Simulation summary

BaGd₂O₃ [P-3m1]
functional: AM05+U+SOC
remark: not the ground state
mean density of states in a window of roughly ±0.2 eV centred on E_F: 0.342 states/eV per atom
maximum local spin moment: 6.867 μ_B
maximum absolute m_orb over all atomic sites: 0.006 μ_B

NaLiCdSiS₂Se₂ [P1]
functional: PBEsol
lowest optical phonon frequency at Γ (imaginary shown as negative): 54.20 cm⁻¹
mean electronic dielectric constant ε_∞: 5.147
directionally averaged long-wavelength refractive index: 2.269

B₂NSb [I-42d]
functional: r2SCAN
enthalpy of formation: 0.39 eV per atom

Mo₂RuNi [Pmmm]
functional: MACE-MPA-0 (machine-learned potential)
G_H: 92.00 GPa
Young's modulus (Voigt–Reuss–Hill average): 244.9 GPa
Poisson's ratio (Voigt–Reuss–Hill average): 0.331
longitudinal sound velocity v_l (polycrystalline): 5.906 km s⁻¹
S-wave velocity of the polycrystalline material: 2.970 km s⁻¹
Θ_D (elastic): 411.5 K

RuAl₂ [Fddd]
functional: MACE-MPA-0 (machine-learned potential)
remark: without LO-TO splitting
ω_max(Γ): 377 cm⁻¹

MgLaCuP₂ [P3m1]
functional: LDA
Θ_D (elastic): 380.4 K

Ge₂TeSe₄S₂ [C2], uniaxial [010] strain of -3%
functional: r2SCAN+rVV10
V/N: 23.7 A^3/atom

Ni₂Al₃In [Pn-3m]
functional: MS1
V/N: 16.1 A^3/atom

perovskite BiInO₃ [Pna2₁], (010) plane strained biaxially by +1.5%, remaining dimensions unchanged
functional: r2SCAN
theoretical minimum direct energy gap: 3.567 eV

TaNbPt2 [C2/m], +2.4% biaxial strain in the (001) plane
functional: PBEsol
remark: without LO-TO splitting
ω_max(Γ): 211 cm⁻¹

Ti₄WPd₃ [P4/mmm]
functional: LDA
remark: doubtful: it includes the strain energy of another functional's geometry
enthalpy of formation: -0.41 eV per atom

MgZn3Se4 [R3m]
functional: optB88-vdW
theoretical minimum direct energy gap: 1.296 eV

VCrNi₈ [P4/m], (001) plane strained biaxially by +2.4%
functional: optB86b-vdW
V/N: 10.9 A^3/atom

InAlTe₃ [Cc]
functional: HSE06
V/N: 34.9 A^3/atom

Y₂ZnGa₃ [P3m1]
functional: r2SCAN+SOC
V/N: 20.1 A^3/atom

BeCd₃S₂Te₂ [Cm]
functional: PBEsol
electron effective mass m*: 0.12 m0

SnGe₁₂Si₃ [P3m1], (0001) plane strained biaxially by -3%
functional: PBEsol
lowest optical phonon frequency at Γ (imaginary shown as negative): 29.34 cm⁻¹

Cu3Au-type TiIr₃
functional: LDA
mean density of states in a window of roughly ±0.4 eV centred on E_F: 0.700 states/eV per atom

RbSiH2 [C2], +2% biaxial strain in the (100) plane
functional: HSE06
theoretical energy band gap: 2.87 eV

LuNi₄Ge [F-43m]
functional: LDA (VWN)
mean density of states in a window of roughly ±0.2 eV centred on E_F: 0.842 states/eV per atom

ZrNbSb [I4/mmm], (100) plane strained biaxially by -1%
functional: PBEsol
remark: without LO-TO splitting
ω_max(Γ): 247 cm⁻¹

AuZnGe [F-43m]
functional: r2SCAN
cell length a: 6.076 Å
D_calc: 9.917 g/cc
mean NN distance: 2.631 Å

HfWTi₂C₄ [Pmmm]
functional: AM05
mean density of states in a window of roughly ±0.2 eV centred on E_F: 0.333 states/eV per atom

ZrWS₃Se [P3m1]
functional: HSE06
remark: doubtful: it includes the strain energy of another functional's geometry
enthalpy of formation: -0.99 eV per atom

Ga₄SiGeS₂ [I-4]
functional: GAM
alloy formation enthalpy from the I-42d parent compounds Ga₂GeS and Ga₂SiS: 2.910 meV/atom

Sr₄SeTeS₂ [Cmmm]
functional: r2SCAN+rVV10
V/N: 30.5 A^3/atom

NaCdGaTe3 [Cm]
functional: TPSSh
theoretical energy band gap: 1.24 eV

Cu2GeSSe2 [Cmc21]
functional: LC-ωPBE
V/N: 19.8 A^3/atom

GaAl₂As₃ [I-4m2], uniaxial [001] strain of -1%
functional: PET-MAD-S 1.6 (machine-learned potential)
E_strain: 0.497 meV/atom
uniaxial stress σ (positive in tension): -0.695 GPa

Ca₆MgCd₃Ga₂ [I4mm]
functional: optB86b-vdW
mean density of states in a window of roughly ±0.4 eV centred on E_F: 0.611 states/eV per atom

Sn3Si6C [Imm2], at 2 GPa
functional: r2SCAN
cell length a: 3.875 Å
b lattice parameter: 3.901 Å
lattice constant c: 28.16 Å
D_calc: 4.188 g/cc
mean NN distance: 2.326 Å
shortest Sn–neighbor distance in the first coordination shell: 2.284 Å

Li₂ZnGeSe₄ [I-42m]
functional: rev-vdW-DF2
V/N: 23.4 A^3/atom
measured: Li2ZnGeSe4 (Pc): volume = 23.15 Å³/atom (296 K, diffraction)